Compound; Symmetry; Case; Theory; Remark; Result; measured
Mg3PtAu2; P4/mmm; -; hybrid DFT (HSE06); -; E_f -0.71 eV per atom; -
Cs2SiH6; Fm-3m; -; DFT-LDA; -; "Hill-averaged Poisson ratio 0.305; longitudinal sound velocity v_l (polycrystalline) 3.189 km s⁻¹; shear sound speed (polycrystalline) 1.688 km s⁻¹; elastic Debye temperature θ_D 226.9 K"; -
NbZrS3Te; P3m1, No. 156; -; PBEsol+DMFT; -; "max. long-lived d moment (PM state) 0.268 μB; largest instantaneous d-shell magnetic moment 1.696 μB; effective mass enhancement 1.149"; -
Al4BNP4; R3m, No. 160; -; B3PW91; -; calculated band gap 1.73 eV; -
Pb4Mg2Se5Te; P3m1, No. 156; -; DFT (r2SCAN); -; m_e* 0.48 m_0; -
InAgCa2; P4/mmm, No. 123; -; DFT (r2SCAN); -; E_f -0.42 eV per atom; -
MoCaBa2O6; C2/m, No. 12; -; HISS; -; lowest q = 0 optical phonon frequency ν_opt (minus sign if imaginary) 19.37 cm^-1; -
NbAuAg; Cmme; -; rMS-RPBEl; doubtful: it includes the strain energy of another functional's geometry; E_f -0.13 eV per atom; -
Pd5Co; P-62m, No. 189; -; hybrid DFT (HSE06); doubtful: the run may have ended in a false, metastable or unconverged electronic or spin state; lowest q = 0 optical phonon frequency ν_opt (minus sign if imaginary) -190.7 cm^-1; -
In3RuMg2; R-3m, No. 166; -; DFT-LDA; -; calculated band gap 0.00 eV; -
VSn; R-3m; on the lattice of SiSn; DFT (r2SCAN); -; net magnetization 0.81 μ_B/atom; -
Cd5ZnNi4Pd2; I4/mmm, No. 139; under an applied pressure of 6 GPa; HSE12s; -; calculated band gap 0.00 eV; -
AgHfGe; P-6m2, No. 187; -; rSCAN; doubtful; average electron speed at the Fermi level 3.045 10⁵ m/s; -
Ir3Zn; Cmmm; -; DFT (r2SCAN); -; volume 14.0 Å³ per atom; -
TiZr4Zn3; P4/mmm; -; DFT (PBEsol); -; bulk modulus B 112 GPa; -
2-manganese tetraphosphide; P-1, No. 2; under biaxial strain of +2% in the (010) plane, other dimensions fixed; hybrid DFT (HSE06); -; "avg. NN distance r_NN 2.220 angstrom; shortest P–neighbor distance in the first coordination shell 2.201 angstrom; longest P bond length in the first coordination shell 2.362 angstrom"; -
TiSn2S3Se3; R3, No. 146; -; HSEsol; -; calculated band gap 0.67 eV; -
Rb2HfFBr5; I4mm; -; DFT (PBEsol); -; calculated band gap 3.06 eV; -
GaAl2N3; Imm2; at 12 GPa; DFT (r2SCAN); -; "longest N bond length in the first coordination shell 1.927 angstrom; volume change -5.093 %"; -
Pt5Ge; C2/m, No. 12; -; HSE03; -; calculated band gap 0.00 eV; -
Cd2Mg2S3Se; Pmm2; -; evGW0@r²SCAN; -; calculated band gap 3.30 eV; -
TaGe2; P6222; -; DFT (r2SCAN); -; volume 16.0 Å³ per atom; volume 15.79 Å³/atom (diffraction)
AgPdTi2; Fm-3m, No. 225; -; DFT-LDA; doubtful; E_f -0.17 eV per atom; -
Ca2Cs4Te3S; Cm, No. 8; -; HSE12; -; volume 47.6 Å³ per atom; -
AlGaB3N5; R3m, No. 160; +0.75% biaxial strain parallel to (0001); HSEsol; -; calculated band gap 3.69 eV; -
SrIrRhO6; P312; -; DFT-LDA; -; net magnetization 0.00 μ_B/atom; -
AlSbO4; P3121; -; DFT-LDA; -; E_f -1.95 eV per atom; -
Zr3MgN; Pmmm, No. 47; -; WC; -; mean density of states in a window of roughly ±0.2 eV centred on E_F 0.582 states/eV per atom; -
Mo2PtAg; Pmm2; -; RPA@r²SCAN; -; E_f 0.10 eV per atom; -
Zn4HgTe5; Imm2, No. 44; -; Stillinger-Weber (force field); -; lowest q = 0 optical phonon frequency ν_opt (minus sign if imaginary) 40.22 cm^-1; -
SnSiGe2; P3m1, No. 156; +1.5% [1-100] uniaxial strain; DFT (r2SCAN); -; lowest q = 0 optical phonon frequency ν_opt (minus sign if imaginary) 35.91 cm^-1; -
RuZrSi2; R-3m, No. 166; -; PET-OMat-S (machine-learned potential); -; E_f -0.68 eV per atom; -